Computed values

blue gold (In₂Au), ε_biax = +0.5% in the (110) plane by HSE06 → calculated band gap 0.00 eV; vs lab value: unstrained In2Au (Fm-3m): band gap 0 eV (a metal, no gap)
CaO (P6₃mc, hexagonal) by rVV10 → calculated band gap 2.93 eV; vs lab value: CaO (Fm-3m): optical gap 6.9 eV (at an unstated temperature)
Ga₂SrO₄ (C2, monoclinic), at the lattice parameters of SrAl₂O₄ by DD-RSH-CAM → calculated band gap 6.92 eV; vs lab value: unstrained Ga2SrO4 (phase not stated): optical gap 4.7 eV (optical absorption)
ZnMgLi₂As₂ (P-4m2, tetragonal), m/n superlattice, m = 2, n = 2 by HSE06 → calculated band gap 1.72 eV
AlCuRu₂ (Pmmm, orthorhombic) by PBEsol+DMFT → calculated band gap 0.00 eV
Al₂AuNb (P4/mmm, tetragonal), at the lattice parameters of NbRhAl₂ by PBEsol+DMFT → calculated band gap 0.00 eV
Ga₂InP₃ (Imm2, orthorhombic) by HSE06 → calculated band gap 2.17 eV
Cd₂KRbP₂ (P-3m1, trigonal) by HSE06 → calculated band gap 1.02 eV
TiRb₂Cl₄Br₂ (I4/m, tetragonal), at the lattice parameters of Rb₂ZrCl₄Br₂ by DD-RSH-CAM → calculated band gap 5.50 eV
WSe₃ (P2₁/c, monoclinic) by PBEsol → calculated band gap 0.00 eV
Cd3ZnS4 (P-43m) by vdW-DF2 → calculated band gap 0.79 eV
Li2TiN2 (P-3m1), +2.4% uniaxial strain along [1-100], other dimensions held by DD-RSH-CAM → calculated band gap 2.18 eV
Ru₃Mo₂Ti (P4/mmm, tetragonal) by HSEsol → calculated band gap 0.00 eV
SnPb₄Te₅ (R-3m, rhombohedral), -3% biaxial (0001) strain at constant perpendicular cell length by HSEsol → calculated band gap 0.50 eV; vs lab value: Pb0.8Sn0.2Te (alloy, Fm-3m): band gap 0.21 eV (300 K, p-type, electrolyte contact, near-surface region, capacitance-voltage extrapolation)
YK₂SbTe₄ (P2/m, monoclinic) by evGW0@r²SCAN → calculated band gap 1.97 eV
PtRhMoTa (Pmmm, orthorhombic) by HSE12 → calculated band gap 0.00 eV
AuCsF₆ (R-3, rhombohedral), ε_biax = -3% in the (10-10) plane by PBEsol → calculated band gap 2.40 eV
Co₈Pd (I4/mmm, tetragonal) by HISS → calculated band gap 0.00 eV
ZnCd₃S₂Te₂ (R3m, rhombohedral) by HSE06 → calculated band gap 0.96 eV
PbCoFe₂ (F-43m, cubic) by revTPSS → calculated band gap 0.00 eV
D022 Ga₃Nb, uniaxial [001] strain of +0.8% by r²SCAN → calculated band gap 0.00 eV
Zn₂Hg₅S₇ (I-4m2, tetragonal) by AM05 (remark: doubtful: the gap is so narrow that the bands may be crossed or inverted) → calculated band gap 0.02 eV
K₃CsH₄ (I4/mmm, tetragonal), pressure: 4.5 GPa by WC → calculated band gap 2.04 eV
AuK₅I₂Br₂ (Cm, monoclinic) by DD-RSH-CAM → calculated band gap 4.95 eV